First-principles data

According to DFT (PBEsol), Ca1 Pd12 (P6/mmm) has a K$_0$ of 164 GPa.
At the r2SCAN+rVV10 level, Ga2 Mg2 S5 (P$\bar{3}$m1) shows an electron effective mass m* of 0.23 m_e.
According to RS-DDH, tellurium at the bromine position (Te$_{Br}$) in Br1 I1 O2 Y2 (P4mm) (1 in 4) has a theoretical largest gap near E$_F$ of 2.813 eV, a theoretical HOMO-LUMO energy gap ΔE$_{HL}$ of 1.535 eV and a total spin magnetic moment of the cell of 1 Bohr magnetons.
At the HSE12+SOC level, a film, in (001) orientation, of Ag4 Au1 (about 10 Å thick ({100} on the underlying cubic axes), with Cu for the outermost Ag) shows a theoretical energy gap of 0.00 eV.
At the HSE12s level, a neutral missing niobium atom (V$_{Nb}$) (site 1 of 5) in As1 Nb7 P7 Ta1 (P2) (32-atom cell) shows a near-Fermi-level density of states (DOS, window half-width ≈ 0.4 eV) of 0.315 states/eV per atom.
According to DFT (r2SCAN), a neutral missing antimony atom (V$_{Sb}$) (8-fold site) in La3 Sb5 Zr1 (P6$_3$/mcm) (36-atom cell) has an average outward breathing displacement of the defect's nearest neighbours of 0.098 Å and a greatest distance moved by any host atom of 0.141 Å.
According to r2SCAN+SOC, B4 In1 Sb5 (Cm) has a near-Fermi-level density of states (DOS, window half-width ≈ 0.4 eV) of 0.090 states/eV per atom.
At the hybrid DFT (HSE06) level, Cd5 Pb1 S2 Se4 (Cm) shows a cell parameter a of 18.86 Å, a lattice parameter b of 4.311 Å and a lattice parameter c of 8.821 Å.
At the DFT (r2SCAN) level, a neutral missing bromine atom (V$_{Br}$) in Au1 Br4 Cl2 Cs2 Cu1 (I4/mmm) (30-atom cell, from the pure elements) shows a formation energy of 1.27 eV.
At the r2SCAN+rVV10 level, neutral antisite scandium on the iron sublattice (Sc$_{Fe}$) (site 1 of 2) in Fe2 La1 O6 Sc1 (R3) (40-atom cell) shows a total spin magnetic moment of the cell of 35 Bohr magnetons and a largest single-site spin moment (m$_{max}$) of 4.016 Bohr magnetons.
At the DFT (PBEsol) level, a neutral Si-on-Mo antisite in NbWMo2Si8 (I4/mmm) (24-atom cell, from the pure elements) shows a formation energy of 4.56 eV.
At the DFT (PBEsol) level, phosphorus at the silicon position (P$_{Si}$) (site 2 of 5) in C1 Ge6 Si5 (Pm) (1 in 10) shows a near-Fermi-level density of states (DOS, window half-width ≈ 0.4 eV) of 0.153 states/eV per atom.
According to r2SCAN+SOC, zinc at the silver position (Zn$_{Ag}$) in Ag1 Cu1 Si2 Sr1 (I$\bar{4}$m2) (1 in 5) has a near-Fermi-level density of states (DOS, window half-width ≈ 0.4 eV) of 0.294 states/eV per atom.
According to DFT (PBEsol), neutral antisite aluminum on the tungsten sublattice (Al$_{W}$) in Al1 Cr1 Fe1 W1 (F$\bar{4}$3m) (32-atom cell) has a near-Fermi-level density of states (DOS, window half-width ≈ 0.4 eV) of 0.879 states/eV per atom, a spin polarization near E$_F$ of -50.68 %, a total spin magnetic moment of the cell of 10.73 Bohr magnetons and a largest single-site spin moment (m$_{max}$) of 1.470 Bohr magnetons.
According to DFT (r2SCAN), cobalt at the platinum position (Co$_{Pt}$) in 1T-platinum ditelluride (1 in 9) has a near-Fermi-level density of states (DOS, window half-width ≈ 0.4 eV) of 0.306 states/eV per atom.
According to TM, neutral hydrogen at an interstitial site (H$_{i}$) in Pt1 Ta8 (I4/mmm) (27-atom cell) has a near-Fermi-level density of states (DOS, window half-width ≈ 0.4 eV) of 0.768 states/eV per atom.
According to DFT (PBEsol), Ba substituting for Ti (site 2 of 2) in D024 TiPd3 (P63/mmc) (1 in 12) (remark: doubtful: the average over energy may be far from the value at the Fermi level itself, and can even change the other way) has a near-Fermi-level density of states (DOS, window half-width ≈ 0.4 eV) of 0.288 states/eV per atom.
At the DFT (PBEsol) level, Pb substituting for Al (3-fold site) in IrAl3 (P63/mmc) (16.7% Pb) shows a cell parameter a of 4.481 Å, a lattice parameter c of 7.714 Å, an average of the 3 shortest interatomic distances from the doping site of 2.635 Å and a relative variation of the volume per atom of 9.930 %.
At the vdW-DF3-opt1 level, Ba1 Cu2 Ni1 (R$\bar{3}$m) shows a near-Fermi-level density of states (DOS, window half-width ≈ 0.2 eV) of 0.576 states/eV per atom and an avg. Fermi velocity v$_F$ of 4.466 10⁵ m/s.
According to DFT (PBEsol), C1 Ge1 Sn2 (P$\bar{4}$m2) has a volume of 21.6 Å³ per atom.
At the vdW-DF2 level, a (100)-oriented surface of Ir8 Ni2 V1 (C2/m) (19.5 Å film) (remark: doubtful: it includes the strain energy of another functional's geometry) shows a surface energy σ of 2.31 J/m2.
At the DFT (r2SCAN) level, a neutral missing tantalum atom (V$_{Ta}$) (next to 8 Fe) in Cr1 Fe3 Ta4 (P4/mmm) (32-atom cell) shows an average outward breathing displacement of the defect's nearest neighbours of -0.046 Å and a greatest distance moved by any host atom of 0.081 Å.
According to DFT (r2SCAN), the (10-10) surface of NiAgBi2 (P-3m1) (11.1 Å film) has a surface energy σ of 0.61 J/m2.
At the SOGGA level, a neutral missing sulfur atom (V$_{S}$) (site 2 of 3) in Pb2 S3 Se3 Sn4 (P3m1) (36-atom cell, from the pure elements) (remark: doubtful: it includes the strain energy of another functional's geometry) shows a formation energy of 2.09 eV.
According to vdW-DF2, a (100)-oriented surface of dicobalt boride (I4/mcm) (9.8 Å film) has a near-Fermi-level density of states (DOS, window half-width ≈ 0.2 eV) of 1.188 states/eV per atom, a spin polarization near E$_F$ of -56.99 % and a largest single-site spin moment (m$_{max}$) of 1.361 Bohr magnetons.
At the DFT (PBEsol) level, scandium at the yttrium position (Sc$_{Y}$) in orthorhombic YTiO$_3$ (1 in 8) shows a substitutional energy of 0.54 eV.
At the DFT (r2SCAN) level, a film, in (001) orientation, of Co1 Hf2 Ni6 (about 12 Å thick (on the ordered crystal's own axes)) (remark: doubtful) shows a workfunction of 4.87 eV.
At the hybrid DFT (HSE06) level, a (10$\bar{1}$0)-oriented surface of Ba3 Mn1 O6 Sb2 (P$\bar{3}$m1) (15.0 Å film) (remark: doubtful: it includes the strain energy of another functional's geometry) shows a surface energy σ of 0.60 J/m2.
At the PET-OMAD-S (machine-learned potential) level, the (100) surface of RuRh2Pt (I-4m2) (7.6 Å film) shows a surface energy σ of 2.69 J/m2.
According to DFT (PBEsol), In1 Pd1 U1 (P31m) has a near-Fermi-level density of states (DOS, window half-width ≈ 0.4 eV) of 2.239 states/eV per atom, a spin polarization near E$_F$ of 72.67 % and a largest single-site spin moment (m$_{max}$) of 2.024 Bohr magnetons. In experiments on In1 Pd1 U1 (P-62m), the ordered moment is 1.5 μB (for U).
At the DFT (r2SCAN) level, antimony at the mercury position (Sb$_{Hg}$) (site 1 of 2) in Hg2 Te3 Zn1 (P3m1) (1 in 8) shows a cell parameter a of 4.526 Å, a lattice parameter c of 11.48 Å, an average of the 4 shortest interatomic distances from the doping site of 3.019 Å and a relative variation of the volume per atom of 2.521 %.
According to DFT (LDA), an ultrathin sheet of germanium monosulfide (P3m1) (5 layers) has a cleavage energy E$_{cl}$ of 0.36 J/m2.